Simulation summary

According to PBE, a (001) slab of HfO4Ti in P2/c (thickness t = 5.1 Å) has a calculated minimum direct band gap of 2.947 eV.

According to r²SCAN, a (010) slab of HfNbO8Ta2 in Imm2 (thickness t = 7.0 Å) (remark: doubtful: it includes the strain energy of another functional's geometry) has a surface formation energy of 0.94 J/m^2.

According to MACE-MPA-0+D3(BJ) (machine-learned potential), a neutral W vacancy in MoWS2Te2 in P-6m2 (under -0.75% of biaxial strain in the (0001) plane (on the ordered crystal's own axes), 24-atom cell, from the pure elements) has a formation enthalpy of 3.92 eV.

According to r²SCAN, Se on the N site (Se_N) in CNNbTa in P3m1 (25% Se-doped) has a unit-cell parameter a of 3.067 Å, a lattice parameter c of 5.923 Å, an average distance from the impurity site to the 6 nearest atoms of 2.444 Å and a change in average atomic volume of 8.024 %.

According to PBEsol, the (110) surface of ZrTiN2 in P4/mmm (6.7 Å film) has a near-Fermi-level density of states (DOS, window half-width ≈ 0.2 eV) of 0.421 states/eV per atom.

According to LDA, Au3Na2 in Immm has a calculated VBM–CBM gap of 0.00 eV.

At the PBEsol level, a (001) slab of N5Sb3 in Cmcm (thickness t = 5.2 Å) shows an average nearest-neighbor distance of 2.012 Å, a separation of the film's two opposite outermost atomic planes of 3.332 Å and a minimum interatomic distance of 1.939 Å.

According to PBEsol, the (0001) surface of AuAg3 in P63/mmc (4.7 Å film) has an average nearest-neighbor distance of 2.866 Å, a separation of the film's two opposite outermost atomic planes of 2.398 Å and a minimum interatomic distance of 2.865 Å.

According to LDA, a (11-20) slab of BiKS2 in R-3m (thickness t = 8.2 Å) has a CBM depth below vacuum of 2.69 eV.

At the PBE level, a neutral O interstitial in Cs4I3Br in Im-3m (32-atom cell) shows a calculated maximum gap around the Fermi energy of 2.665 eV and a calculated E_gap (HOMO-LUMO) of 2.665 eV.

According to r2SCAN+rVV10, C3Hf2NTi2 in R-3m has a near-Fermi-level density of states (DOS, window half-width ≈ 0.4 eV) of 0.142 states/eV per atom.

At the PBEsol level, P substituting for Se in Mn2SSe in C2/m (under +3.6% of biaxial strain in the (11-20) plane ({110} on the underlying cubic axes), 1 in 9) (remark: not the ground state) shows a near-Fermi-level density of states (DOS, window half-width ≈ 0.4 eV) of 0.593 states/eV per atom, a spin polarization around the Fermi energy of -15.60 %, a cell spin magnetic moment of 77.03 Bohr magnetons and a largest local magnetic moment (spin contribution) of 3.892 Bohr magnetons.

According to PBEsol, a (001)-oriented film of Ni2Pt (around 12 Å thick, {110} surface in the parent cubic setting, substitutional Ru on the outermost Ni sites) has a calculated VBM–CBM gap of 0.00 eV.

According to PBE, a (0001) slab of ilmenite-type O3SnZn in R-3 (thickness t = 4.8 Å) has a calculated VBM–CBM gap of 2.39 eV. In the lab, bulk O3SnZn (R-3) shows an optical gap of 3.7 eV (at an unstated temperature, by optical absorption).

According to WC, a neutral Zn vacancy in MgZnO2 in P3m1 (under -1% of biaxial strain in the (0001) plane, 36-atom cell) has a cell spin magnetic moment of 2 Bohr magnetons and a largest local magnetic moment (spin contribution) of 0.328 Bohr magnetons.

According to PBE, a (111) slab of NaTl-type LiZn in Fd-3m (thickness t = 10.7 Å) has a surface formation energy of 0.68 J/m^2.